AlN with 2% GaN, doped with 10^16.7 cm⁻³ Mg, grown at 1275 °C with anion share 1 and 10^0 bar of hydrogen, annealed at 1275 °C
functional: VASP (PBEsol with hybrid band edges)
remark: hydrogen from H2 or its compound with the anion, whichever gives it the lower chemical potential
acceptor level measured from the valence-band edge: 1.20 eV

tetragonal lanthanum fluoride selenide, (001) slab
functional: r2SCAN+rVV10
ionization potential (IP): 6.4 eV

CsVB2O6 in Pmn21
functional: HSE06
calculated VBM–CBM gap: 4.1 eV

SrHgO2 in R-3m
functional: r²SCAN
mean atomic volume: 20 Å³/atom
measured: SrHgO2 (P3221): volume 20.14 Å³/atom (diffraction)

AuSiY in P6₃/mmc, no. 194, (112̄3) slab
functional: r²SCAN
specific surface energy: 1.4 J m-2

Pd₃Se₄Y in Pm3̄n, no. 223, (110) slab
functional: r2SCAN+rVV10
specific surface energy: 0.8 J m-2

Au-covered Ir(111) at a strain of +1%
functional: our DFT code (PBE)
d-band centroid: -3.70 eV
E_exch with layer 2 (minimum): 1.49 eV
overpotential for the oxygen reduction reaction: 0.747 V
U_diss: 1.60 V

Al₃IrO₆ in R3, no. 146
functional: HSE06
calculated minimum direct energy gap: 4.72 eV

SiC: 4H-SiC with 3 C and 1 H added, and 1 Si removed, in charge state +1, structure e616f9
functional: r²SCAN
energy relative to the starting structure: -1.23 eV

AcRbS₂ in R3̄m, no. 166
functional: r²SCAN
ρ: 4.72 g cm⁻³
signed distance to the hull of all other phases (positive above): -140 meV atom⁻¹
cohesive energy of the solid: 4.72 eV per atom

sulvanite-type copper tantalum telluride, (110) slab
functional: HSE06, with the vacuum from r2SCAN+rVV10
HSE06 ionization potential: 4.86 eV
electron affinity χ calculated with HSE06: 3.11 eV

Br₆LuNa₃ in C2, no. 5
functional: HSE06
calculated minimum direct energy gap: 5.84 eV

Al on 3-plane Si on GaP(110)
functional: PBEsol
log10 of the mid-gap state density: 13.38 per eV and cm²
work of separation per unit area: 2.36 J m-2

H–Si–Si–Br dimer with S inserted into the dimer bond (+2% applied strain)
functional: PBE
sum of the strain and steric energies: 0.26 eV per dimer
ionization energy: 5.41 eV

BeCo₂O₄ in Pnma, no. 62
functional: r²SCAN
ρ: 5.61 g cm⁻³
signed distance to the hull of all other phases (positive above): -8 meV atom⁻¹
cohesive energy of the solid: 5.32 eV per atom

silicon grown at 800 °C with boron and antimony doping concentrations of 10^20.12 and 10^19.1 cm⁻³
functional: VASP (PBEsol)
common logarithm of the number of holes per cubic centimeter: 20.08
log10(compensating charge concentration [cm^-3]): 18.43
log10 dopant solubility [cm^-3]: 19.55
thermodynamic supersaturation: 0.190 eV

BaNa₃O₄Y in Cm, no. 8, element: Na, temperature: 600, vacancies: 2
functional: PET-MAD corrected by r2SCAN, by classical dynamics
logarithm of the sodium ion conductivity (or its upper limit) at 600 K with 2% vacancies on the sodium sublattice: -1.52 log₁₀ of S/cm
E_a for Na diffusion (2% Na-site vacancies, DFT-corrected MLIP-MD): 0.22 eV

Zr4As3Te2 in P-3m1, (0001) surface
functional: learned potential, on a structure that it relaxed and DFT didn't
ΔE_ads of OOH (ML potential for both geometry optimisation and energy): 5.29 eV

Hg₂O₇Ta₂ pyrochlore
functional: HSE06
calculated VBM–CBM gap: 2.1 eV
measured: band gap 1.8 eV

t-sodium thiophosphate, interstitial H atom
functional: r2SCAN, against HSE06's band edges
depth of the defect's deepest level from the nearer band edge: 1.35 eV
donor level below the CBM: 1.35 eV
H_i acceptor level above the VBM: 2.02 eV

C₂F₅La₄ in Immm, no. 71, (001) slab
functional: r2SCAN+rVV10
WF: 2.1 eV

GaAs, doped with 10^19.9 cm⁻³ Be, grown at 1000 °C with anion share 0.5 and 10^−3.5 bar of hydrogen, annealed at 350 °C
functional: VASP (PBEsol with hybrid band edges)
common logarithm of the number of holes per cubic centimeter: 19.89
acceptor level measured from the valence-band edge: 0.0202 eV
log10(compensating charge concentration [cm^-3]): 17.68
thermodynamic supersaturation: -0.204 eV

Heusler LuNi2Sn in Fm-3m, (110) surface, no spin
functional: r²SCAN
WF: 3.6 eV

Ba₃NaO₆Ta in R3̄c, no. 167
functional: an optimally tuned hybrid (PBE-based)
tuned percentage of short-range HF exchange: 24.1 %
Wannier spread Ω of the orbital used for tuning: 1.62 Å²

strained Si (ε = +0.11%) with As concentration 1.2×10¹⁵ cm⁻³
functional: VASP (PBEsol)
remark: the next with an even envelope
level spacing ΔE (ground to next level): 5.94 meV

Eu₂InPd₂ in C2/c, no. 15, (111̄) slab
functional: r²SCAN
r2SCAN energy of CH₄ fragments coadsorbed on neighboring sites: 0.12 eV
adsorption energy of intact CH₄ (r²SCAN): -0.18 eV

BMoNi in Cmcm, no. 63
functional: r²SCAN
magnetic moment per atom: 0.0 μ_B/atom

cubic lead scandium niobate
functional: r²SCAN
magnetic moment per atom: 0.0 μ_B/atom

BeRu₂Si in Fm3̄m, no. 225
functional: r²SCAN
mean atomic volume: 12 Å³/atom

gadolinium nickel borocarbide (GdNi₂B₂C) in I4/mmm, no. 139, (001) slab
functional: learned potential, on a structure that it relaxed and DFT didn't
carbon adatom adsorption energy E_ad predicted by an ML potential on its own relaxed structure: 1.96 eV

I₂PtTeY₃ in R3m, no. 160, wavelength: 633, thickness: 10
functional: r²SCAN
CIELAB b*: -12
metric chroma (C*): 21
α_sol (flat surface): 61 %
light transmittance τ_v of a layer of thickness 10 nm under daylight illumination: 78 %
energy width of the hyperbolic regime: 0.00 eV
reflectivity difference ΔR between polarisations at λ = 633 nm: 9 points

BMgNi₃ in Pm3̄m, no. 221
functional: r²SCAN
ρ: 6.26 g cm⁻³
cohesive energy of the solid: 4.60 eV per atom
DOS at the Fermi level: 0.632 per eV per atom